| Crystal | Space group | Case | Method | Remark | Result | expt. |
|---|---|---|---|---|---|---|
| AuPd3In2 | Amm2 | on the lattice of AuAg3In2 | r²SCAN | - | near-Fermi-level density of states (DOS, window half-width ≈ 0.2 eV) 0.420 states/eV per atom; ħω_p (directional average) 6.198 eV; ρ_0λ averaged over transport directions 10.76 10⁻¹⁶ Ω m² | - |
| TiVW2N4 | Amm2, #38 | - | HSE06 | - | near-Fermi-level density of states (DOS, window half-width ≈ 0.2 eV) 0.181 states/eV per atom | - |
| TiNbSe4 | P2/m, #10 | biaxially strained by +1% in the (001) plane | GFN1-xTB (tight binding) | doubtful: it relaxed to a cell whose proportions differ from the given one's by over 8% | near-Fermi-level density of states (DOS, window half-width ≈ 0.2 eV) 1.407 states/eV per atom; E_strained − E_unstrained 1.059 meV atom⁻¹; mean in-plane stress σ_∥ (positive = tensile) 0.693 GPa | - |
| LaRh2B2C | I4/mmm | on the lattice of LaRh2B2N | HSE06 | - | near-Fermi-level density of states (DOS, window half-width ≈ 0.2 eV) 0.251 states/eV per atom | - |
| Ba2Rh2Zn | R-3m, #166 | - | r2SCAN+SOC | doubtful | near-Fermi-level density of states (DOS, window half-width ≈ 0.2 eV) 0.601 states/eV per atom | - |
| Pt7Mg | Fm-3m, #225 | - | HISS | doubtful | near-Fermi-level density of states (DOS, window half-width ≈ 0.2 eV) 0.707 states/eV per atom | - |
| NbPtCu4 | F-43m, #216 | biaxially strained by -1.6% in the (110) plane | r²SCAN | - | near-Fermi-level density of states (DOS, window half-width ≈ 0.2 eV) 0.574 states/eV per atom; E_strained − E_unstrained 7.510 meV atom⁻¹; mean in-plane stress σ_∥ (positive = tensile) -6.005 GPa | - |
| B19 TiAu martensite | - | biaxially strained by -3% in the (100) plane | TPSS | - | near-Fermi-level density of states (DOS, window half-width ≈ 0.2 eV) 0.921 states/eV per atom; mean Fermi speed 3.166 10⁵ m/s; spin polarisation in the vicinity of the Fermi level 12.82 %; highest spin moment of any atom 0.665 Bohr magnetons | TiAu (Pmma): ordered moment 0.15 μB (for Ti, at 2 K, by neutron diffraction, on a polycrystal) |
| VSi | Pnma, #62 | at the lattice parameters of TiSi | r2SCAN+rVV10 | - | near-Fermi-level density of states (DOS, window half-width ≈ 0.2 eV) 0.857 states/eV per atom | - |
| Y2Co2Ga | Immm | - | PBEsol | - | near-Fermi-level density of states (DOS, window half-width ≈ 0.2 eV) 0.868 states/eV per atom | - |
| BaRuPb2O6 | R-3, #148 | - | HSE06 | - | near-Fermi-level density of states (DOS, window half-width ≈ 0.2 eV) 0.159 states/eV per atom; spin polarisation in the vicinity of the Fermi level 99.99 %; highest spin moment of any atom 1.584 Bohr magnetons | - |
| Ti3NbIr2 | Cmmm | - | r²SCAN | - | near-Fermi-level density of states (DOS, window half-width ≈ 0.2 eV) 0.484 states/eV per atom; ħω_p (directional average) 4.345 eV; ρ_0λ averaged over transport directions 13.64 10⁻¹⁶ Ω m² | - |
| BaAs3 | C2/m, #12 | - | WC | - | near-Fermi-level density of states (DOS, window half-width ≈ 0.2 eV) 0.121 states/eV per atom | - |
| ZrInSb2 | Amm2, #38 | - | r²SCAN | - | near-Fermi-level density of states (DOS, window half-width ≈ 0.2 eV) 0.289 states/eV per atom; mean Fermi speed 7.476 10⁵ m/s; ħω_p (directional average) 4.500 eV; ρ_0λ averaged over transport directions 21.82 10⁻¹⁶ Ω m² | - |
| AlGa | P-6m2 | - | WC | - | near-Fermi-level density of states (DOS, window half-width ≈ 0.2 eV) 0.419 states/eV per atom; ħω_p (directional average) 13.18 eV; in-plane Drude plasma frequency 12.68 eV; intraband plasma energy for polarisation parallel to the c axis 14.14 eV; ρ_0λ averaged over transport directions 4.780 10⁻¹⁶ Ω m²; product of resistivity and electron mean free path in the ab plane 5.160 10⁻¹⁶ Ω m² | - |
| NbGa | Cmcm | - | r2SCAN+SOC | - | near-Fermi-level density of states (DOS, window half-width ≈ 0.2 eV) 0.241 states/eV per atom | - |
| LaGa6Pd | P4/mmm, #123 | - | optB88-vdW | doubtful | near-Fermi-level density of states (DOS, window half-width ≈ 0.2 eV) 0.333 states/eV per atom | - |
| MoHf2S6 | R-3, #148 | - | optB88-vdW | - | near-Fermi-level density of states (DOS, window half-width ≈ 0.2 eV) 0.421 states/eV per atom; spin polarisation in the vicinity of the Fermi level 87.46 %; highest spin moment of any atom 1.474 Bohr magnetons | - |
| BaCu2As2 | P4/nmm, #129 | shear strain of +3.6% between the [001] and [100] directions | r²SCAN | - | near-Fermi-level density of states (DOS, window half-width ≈ 0.2 eV) 0.387 states/eV per atom; E_strained − E_unstrained 4.911 meV atom⁻¹; σ_shear 2.166 GPa | - |
| AuSn2Sb | R-3m | +3% biaxial strain in the (0001) plane | SCAN+rVV10 | - | near-Fermi-level density of states (DOS, window half-width ≈ 0.2 eV) 0.450 states/eV per atom; mean Fermi speed 9.373 10⁵ m/s; E_strained − E_unstrained 9.420 meV atom⁻¹; mean in-plane stress σ_∥ (positive = tensile) 2.021 GPa | - |
| AgNi3Al4 | Cmmm, #65 | - | WC | - | near-Fermi-level density of states (DOS, window half-width ≈ 0.2 eV) 0.327 states/eV per atom | - |
| ZrNbRe2 | P4/mmm, #123 | - | r²SCAN | - | near-Fermi-level density of states (DOS, window half-width ≈ 0.2 eV) 0.572 states/eV per atom; mean Fermi speed 5.545 10⁵ m/s | - |
| TiRuSi2 | Pmn21 | - | HSE06 | - | near-Fermi-level density of states (DOS, window half-width ≈ 0.2 eV) 0.407 states/eV per atom | - |
| Sr2ZnSi3 | Cm, #8 | at the lattice parameters of Sr2ZnAl3 | HSE03 | doubtful: a control may not isolate what it is meant to, or may not be quite as described | near-Fermi-level density of states (DOS, window half-width ≈ 0.2 eV) 0.362 states/eV per atom | - |